Calculated properties

When 2H-tungsten telluride is calculated with r²SCAN+rVV10, the lowest zone-center optical phonon frequency (negative if imaginary) is 21.39 1/cm. When niobium phosphide (space group I4_1md) (+3% (110) biaxial strain) is calculated with DFT-PBE, the lattice constant a is 3.373 Å, the c-axis lattice parameter is 11.78 Å, the calculated density is 6.146 g cm⁻³, the average nearest-neighbor distance is 2.536 Å, the shortest bond length from P to its first coordination sphere is 2.536 Å and the longest P–X distance (X = first-shell neighbor) is 2.628 Å. Measurements on unstrained NbP (tetragonal, I41md) find a density of 6.5 g/cm³ (298 K). Measurements on unstrained NbP (β, NbAs type, I41md) find a = 3.334, c = 11.378 Å. We ran WC on PbSrGe2O6 (space group P4/mmm) (on the lattice of BaSrGe2O6) (remark: doubtful) and found that its DOS within ~0.2 eV of E_F is 0.048 states/eV per atom. We ran DFT-PBEsol on TiNbGe2Si2 (space group C2) ([010], [100] shear strain component = +1.5%) and found that its average nearest-neighbor distance is 2.576 Å, its shortest bond length from Ti to its first coordination sphere is 2.596 Å and its longest Ti–X distance (X = first-shell neighbor) is 3.308 Å. We ran DFT-PBE on scandium aluminate (space group Cm) (fixed ScGaO3 cell) (remark: doubtful) and found that its directional harmonic mean hole mass ⟨1/m_h*⟩⁻¹ is 2.109 mₑ. When HfTa5C6 (space group P-3m1) is calculated with DFT-r2SCAN, the calculated density is 14.14 g cm⁻³, the average nearest-neighbor distance is 2.237 Å, the lattice constant a is 3.174 Å, the c-axis lattice parameter is 15.55 Å and the average distance from the Hf site to its 6 nearest neighbors is 2.290 Å. When CdMnTe2 (space group Pmmm) is calculated with DFT-PBEsol, the volume is 25.2 A^3/atom. When L12 LaPb3 is calculated with DFT-PBEsol, the volume is 29.6 A^3/atom. Experiment gives it a volume of 30.16 Å³/atom (diffraction). When SiSbAsO7 (space group P6_3) (at 20 GPa) is calculated with rev-vdW-DF2, the directional harmonic mean hole mass ⟨1/m_h*⟩⁻¹ is 1.427 mₑ. We ran DFT-r2SCAN on NaY2FeO6 (space group R-3) (uniaxial strain ∥ [0001]: +3%) and found that its total magnetic moment per atom is 0.30 μ_B/atom. We ran HSE06@PBE on MgZn2O3 (space group P3m1) (uniaxial strain ∥ [1-100]: -1%) and found that its theoretical smallest direct gap is 3.068 eV. In the lab, MgZn2O3 (alloy, P63mc) shows a band gap of 3.99 eV (film, optical transmission). We ran MACE-MPA-0 (machine-learned potential) on Sr2LaRuO6 (space group R-3) and found that its lowest zone-center optical phonon frequency (negative if imaginary) is 90.83 1/cm.